First-principles data

When Ag2 Ge1 S3 (Cmc2_1, No. 36) (-2.4% axial strain in the [010] direction) is calculated with HSE06, the lattice constant a is 12.09 Å, the lattice constant b is 6.888 Å, the lattice constant c is 6.479 Å, the density is 4.736 g/cm³, the mean distance to the nearest neighbour is 2.307 Å and the shortest distance from Ag to its first shell of neighbours is 2.531 Å. When Ag2 Ge1 S3 (Cmc21) is measured, a = 11.791, b = 7.079, c = 6.344 Å (diffraction, on the paper's own axes). When unstrained Ag2 Ge1 S3 (orthorhombic, Cmc21) is measured, the density is 4.82 g/cm³ (experimental). We ran r²SCAN+D3(BJ) on Hf1 S4 Se2 Sn3 Te2 (Cm, No. 8) and found that its lattice constant a is 12.63 Å, its lattice constant b is 7.560 Å, its lattice constant c is 9.104 Å, its density is 5.649 g/cm³, its mean distance to the nearest neighbour is 2.624 Å and its β of the conventional cell is 133.3 °.